DFT results

At the GFN1-xTB (tight binding) level, Si3GeSn2 (Imm2) (+2% uniaxial strain along [010]) shows a volume per atom of 25.7 Å³ per atom.
According to PET-OMat-S (machine-learned potential), CaTi4S8 (R-3m) (+1% uniaxial strain along [11-20]) has a volume per atom of 21.4 Å³ per atom.
At the PBEsol+SOC level, Pb₃C₂Ge (P3m1) (at 3 GPa) shows a volume per atom of 20.9 Å³ per atom.
At the PBE+U level, pseudobrookite ferric titanate shows a volume per atom of 11.8 Å³ per atom. As measured, Fe2TiO5 (Cmcm) has a volume of 11.32 Å³/atom (diffraction).
At the rev-vdW-DF2 level, SnCdO2 (P4mm) (at 3 GPa) shows a volume per atom of 17.6 Å³ per atom.
According to r2SCAN meta-GGA, In6P3As2Sb (P-4m2) has a volume per atom of 28.1 Å³ per atom.
At the DFT (PBE) level, HoNiGe₃ (Cmmm) shows a volume per atom of 18.1 Å³ per atom.
At the PET-OMAD-S (machine-learned potential) level, AlBN2 (P3m1) (-4.5% biaxial strain in the (0001) plane) shows a volume per atom of 7.6 Å³ per atom.
According to r2SCAN meta-GGA, Cs₃AuS (P6₃/mmc) has a volume per atom of 51.3 Å³ per atom.
At the GFN1-xTB (tight binding) level, Sn2Ge5Si (P3m1) (-0.8% biaxial strain in the (0001) plane) shows a volume per atom of 25.7 Å³ per atom.
According to DFT (PBE), Re3B (Cmcm) (at 4 GPa) has a volume per atom of 12.4 Å³ per atom. As measured, Re3B (Cmcm) at ambient pressure has a volume of 12.21 Å³/atom (diffraction).
At the optB88-vdW level, NbWMoS6 (Cm) shows a volume per atom of 18.8 Å³ per atom.